{"formula": "Zr₂As₂S", "sg": "P6₃/mmc, hexagonal", "xc": "GGA-PBEsol", "V/N [A^3/atom]": 21.4}
{"formula": "HfSiO₄", "sg": "Cmmm, orthorhombic", "case": "-1.2% equibiaxial strain in (001)", "xc": "r²SCAN", "calculated VBM–CBM gap [eV]": 2.46, "experiment": "unstrained HfSiO4 (amorphous): band gap = 6.0 eV"}
{"formula": "NiCoCu₄Al₆", "sg": "P2/m, monoclinic", "xc": "GGA-PBEsol", "density [g/cm³]": 5.678, "average nearest-neighbour interatomic distance [angstrom]": 2.470, "unit-cell parameter a [angstrom]": 4.790, "cell parameter along the b axis [angstrom]": 4.732, "unit-cell edge length c [angstrom]": 6.888, "angle between the a and c axes of the conventional cell [deg]": 90.39}
{"formula": "BaNa₂S₂", "sg": "P3̄m1, trigonal", "case": "keeping the BaAg₂S₂ lattice", "xc": "GGA-PBEsol", "remark": "without LO-TO splitting", "maximum zone-center phonon frequency (no LO-TO splitting) [cm^-1]": 272}
{"formula": "W₆Mo", "sg": "Fmmm, orthorhombic", "xc": "PET-OMat-S (machine-learned potential)", "formation energy from the elements [eV per atom]": 0.00}
{"formula": "α-Sn", "sg": "Fd-3m", "xc": "DFT-LDA", "density of states within about 0.2 eV of the Fermi energy [states/eV per atom]": 0.029, "GH [GPa]": 27.79, "VRH-averaged elastic modulus E [GPa]": 69.32, "c11 [GPa]": 72.28, "c12 [GPa]": 32.37, "c44 [GPa]": 34.70, "experiment": "C11 = 69 GPa (gray tin, 300 K), C12 = 29.3 GPa (semiconducting form), C44 = 36.2 GPa (gray tin, 300 K); Sn (I41/amd): shear modulus = 18 GPa; Sn (body-centred tetragonal, I41/amd): Young's modulus = 55 GPa"}
{"formula": "ordered BaZr₀.₅Ti₀.₅O₃", "sg": "P4/mmm, tetragonal", "case": "-1% equibiaxial strain in (100)", "xc": "GGA-PBEsol", "unit-cell edge length c [angstrom]": 4.065, "density [g/cm³]": 6.307, "average nearest-neighbour interatomic distance [angstrom]": 2.163, "shortest Ba nearest-neighbour distance [angstrom]": 2.849, "longest Ba bond length in the first coordination shell [angstrom]": 2.897, "strain perpendicular to the (100) plane [%]": 0.653}
{"formula": "MoB2", "sg": "P63/mmc", "xc": "vdW-DF", "density of states within about 0.4 eV of the Fermi energy [states/eV per atom]": 0.292}
{"formula": "AuAg3Sn4", "sg": "P2/m", "xc": "GGA-PBE", "remark": "doubtful: it includes the strain energy of another functional's geometry", "formation energy from the elements [eV per atom]": -0.01}
{"formula": "boron carbide (B₁₃C₂)", "case": "under 8 GPa", "xc": "r²SCAN", "unit-cell parameter a [angstrom]": 5.592, "unit-cell edge length c [angstrom]": 11.94, "density [g/cm³]": 2.536, "average nearest-neighbour interatomic distance [angstrom]": 1.614, "mean C-site bond distance (CN = 4) [angstrom]": 1.548, "experiment": "B13C2 (rhombohedral, R-3m) at ambient pressure: a = 5.67, c = 12.19 Å (hexagonal axes); B6.5C (alloy, R-3m) at ambient pressure: density = 2.44 g/cm³ (X-ray)"}
{"formula": "gray selenium (Se)", "case": "uniaxial strain ∥ [11̄00]: -4.5%, transverse dimensions constant", "xc": "PBE+D3(BJ)", "lowest zone-centre optic mode frequency (negative when imaginary) [cm^-1]": 131.1}
{"formula": "AlN", "case": "+1% equibiaxial strain in (0001)", "xc": "GGA-PBE", "remark": "without LO-TO splitting", "maximum zone-center phonon frequency (no LO-TO splitting) [cm^-1]": 699, "experiment": "AlN (F-43m): highest zone-centre phonon = 646 cm⁻¹ (film, infrared spectroscopic ellipsometry)"}
{"formula": "ZrTaCN", "sg": "P4/mmm, tetragonal", "case": "uniaxial strain ∥ [001]: +1.6%, transverse dimensions constant", "xc": "WC", "density of states within about 0.2 eV of the Fermi energy [states/eV per atom]": 0.344, "Fermi velocity averaged over the Fermi surface [10⁵ m/s]": 8.369}
{"formula": "ordered Cd₀.₅Zn₀.₅Te", "sg": "P4̄m2, tetragonal", "case": "-1.2% equibiaxial strain in (110)", "xc": "GGA-PBEsol", "electron effective mass m* [m0]": 0.07}
{"formula": "C15 CaPt2", "sg": "Fd-3m", "case": "at 1.5 GPa", "xc": "optB88-vdW", "density of states within about 0.2 eV of the Fermi energy [states/eV per atom]": 0.676}
{"formula": "ordered Sn₀.₂Si₀.₈C", "sg": "P3m1, trigonal", "xc": "PET-MAD-S 1.6 (machine-learned potential)", "bulk modulus B0 [GPa]": 196}
{"formula": "ordered Hf₀.₅Ti₀.₅Se₂", "sg": "Cmmm, orthorhombic", "case": "uniaxial strain ∥ [100]: +3%", "xc": "PET-MAD-S 1.6 (machine-learned potential)", "E(ε) − E(0) [meV/atom]": 9.403, "uniaxial stress (tension positive) [GPa]": 4.061}
{"formula": "calcite-type ScBO₃", "sg": "R3̄c, rhombohedral", "xc": "GGA-PBEsol", "V/N [A^3/atom]": 10.0, "experiment": "volume = 9.93 Å³/atom (diffraction)"}
{"formula": "ordered Hf₀.₅Ti₀.₅S₂", "sg": "P3̄m1, trigonal", "case": "uniaxial strain ∥ [0001]: +2.4%, transverse dimensions constant", "xc": "PET-MAD-S 1.6+D3(BJ) (machine-learned potential)", "lowest zone-centre optic mode frequency (negative when imaginary) [cm^-1]": 32.31}
{"formula": "YNb", "sg": "P6̄m2, hexagonal", "xc": "GGA-PBE", "V/N [A^3/atom]": 23.6}
{"formula": "Mg14SnSb", "sg": "Amm2", "case": "-1.6% biaxial strain in the (001) plane", "xc": "DFT-LDA", "density of states within about 0.4 eV of the Fermi energy [states/eV per atom]": 0.417}
{"formula": "In₂AlAs₃", "sg": "P3̄m1, trigonal", "xc": "vdW-DF-cx", "remark": "without LO-TO splitting", "maximum zone-center phonon frequency (no LO-TO splitting) [cm^-1]": 214}
{"formula": "ordered Zr₀.₅Ti₀.₅N", "sg": "P4/mmm, tetragonal", "case": "-2.4% equibiaxial strain in (001)", "xc": "PET-OMAD-S (machine-learned potential)", "V/N [A^3/atom]": 10.2}
{"formula": "cubic perovskite CaZrO₃", "xc": "TPSS", "remark": "doubtful", "hole effective mass mh* harmonically averaged over directions [m0]": 1.282}
{"formula": "MnFeCo₂", "sg": "Imm2, orthorhombic", "xc": "GGA-PBEsol", "V/N [A^3/atom]": 11.1}
{"formula": "Hf₂VSe₆", "case": "2D form, +1% in-plane biaxial strain", "xc": "GGA-PBE", "work function Φ [eV]": 5.56}
{"formula": "AgLi₂CuS₂", "sg": "P6̄m2, hexagonal", "case": "under 8 GPa", "xc": "GGA-PBEsol", "unit-cell parameter a [angstrom]": 4.011, "unit-cell edge length c [angstrom]": 5.892, "density [g/cm³]": 5.045, "average nearest-neighbour interatomic distance [angstrom]": 2.454, "shortest Ag nearest-neighbour distance [angstrom]": 2.316, "longest Ag bond length in the first coordination shell [angstrom]": 2.316}
{"formula": "MoReS₂Te₂", "sg": "P6̄m2, hexagonal", "xc": "DFT-LDA", "density of states within about 0.2 eV of the Fermi energy [states/eV per atom]": 0.356}
{"formula": "SrYbMg4Sb4", "sg": "P2/m", "xc": "PBEsol+U", "V/N [A^3/atom]": 28.6}
{"formula": "PdNi₃Ge₂Si₂", "sg": "Pm, monoclinic", "case": "under 7.5 GPa", "xc": "CHGNet 0.3.0 (machine-learned potential)", "remark": "doubtful: it relaxed to a cell whose proportions differ from the given one's by over 8%", "V/N [A^3/atom]": 13.0}
{"formula": "Mg₂ScTa", "sg": "Pmm2, orthorhombic", "case": "-2% equibiaxial strain in (001)", "xc": "GGA-PBEsol", "longest Ta bond length in the first coordination shell [angstrom]": 3.118, "strain perpendicular to the (001) plane [%]": 2.475}
{"formula": "GeBiSbS₄", "sg": "I4̄m2, tetragonal", "xc": "GGA-PBEsol", "V/N [A^3/atom]": 23.1}